DFT results

MACE-MPA-0 (machine-learned potential) run on ZnCuO₂ [P3m1, trigonal] finished: atomic volume = 12.1 Å^3/atom
SevenNet-l3i5 (machine-learned potential) run on Nb₂ScAgO₇ [I4̄m2, tetragonal], at 2.5 GPa finished: atomic volume = 14.1 Å^3/atom
PBEsol run on Al₃P₂As [P3m1, trigonal] finished: atomic volume = 21.2 Å^3/atom
PBE+U run on Mn₃Rb₂GeF₁₂ [R3̄m, rhombohedral] finished: atomic volume = 17.5 Å^3/atom
r2SCAN run on Sn₈AuPd [C222, orthorhombic] finished: atomic volume = 24.8 Å^3/atom
PBEsol run on L12 Pt₃Ni finished: atomic volume = 14.0 Å^3/atom
r2SCAN run on NiPtGe [Amm2, orthorhombic] finished: atomic volume = 13.8 Å^3/atom
r2SCAN run on rutile TiO2 [P42/mnm], +0.5% biaxial strain in the (001) plane finished: atomic volume = 10.5 Å^3/atom; vs expt.: unstrained TiO2 (P42/mnm): volume = 10.41 Å³/atom (diffraction)
PBEsol run on TiTaAl6 [C2/m] finished: atomic volume = 15.6 Å^3/atom
PBE run on PtCoSi₄ [R3̄m, rhombohedral] finished: atomic volume = 14.5 Å^3/atom
CHGNet 0.3.0 (machine-learned potential) run on FeSi-type RuSi [P2₁3, cubic], +0.75% biaxial strain in the (001) plane finished: atomic volume = 13.1 Å^3/atom
MACE-MPA-0 (machine-learned potential) run on PtPdNi2Si4 [Pm], +2.4% biaxial strain in the (010) plane finished: atomic volume = 13.7 Å^3/atom
PBEsol run on rock-salt MgS finished: atomic volume = 17.4 Å^3/atom; vs expt.: volume = 17.61 Å³/atom (diffraction)
r2SCAN run on Ru₂Ge₃ [P4̄c2, tetragonal] finished: atomic volume = 15.3 Å^3/atom; vs expt.: volume = 14.76 Å³/atom (diffraction)
r2SCAN run on PtW [Pmma, orthorhombic], -1% biaxial strain in the (100) plane finished: atomic volume = 15.1 Å^3/atom
r2SCAN run on ordered Al₀.₅In₀.₅N [Cm, monoclinic], -0.75% biaxial strain in the (001) plane finished: atomic volume = 12.7 Å^3/atom
PBEsol run on Al₄NiRhRu₂ [R3̄m, rhombohedral] finished: atomic volume = 12.8 Å^3/atom
PET-OMat-S (machine-learned potential) run on LuLaFe4 [F-43m] finished: atomic volume = 16.4 Å^3/atom
PET-OMat-S (machine-learned potential) run on Ni₂PtFe₉ [P4/mmm, tetragonal] finished: atomic volume = 12.1 Å^3/atom
PET-OMat-S (machine-learned potential) run on NbSc₂SrO₆ [R32, rhombohedral] finished: atomic volume = 13.2 Å^3/atom
PBE run on hexagonal TiB₂, at 16 GPa finished: atomic volume = 8.1 Å^3/atom; vs expt.: TiB2 (P6/mmm) at ambient pressure: volume = 8.59 Å³/atom (diffraction)
PBEsol run on Sn₂Ba₃Te₇ [I4/mmm, tetragonal] finished: atomic volume = 36.2 Å^3/atom
PET-MAD-S 1.6 (machine-learned potential) run on Al₂Y [Fd3̄m, cubic] finished: atomic volume = 20.3 Å^3/atom
PBEsol run on SnMgO₃ [R3̄, rhombohedral], R-3 order with 38% unlike pairs finished: atomic volume = 11.3 Å^3/atom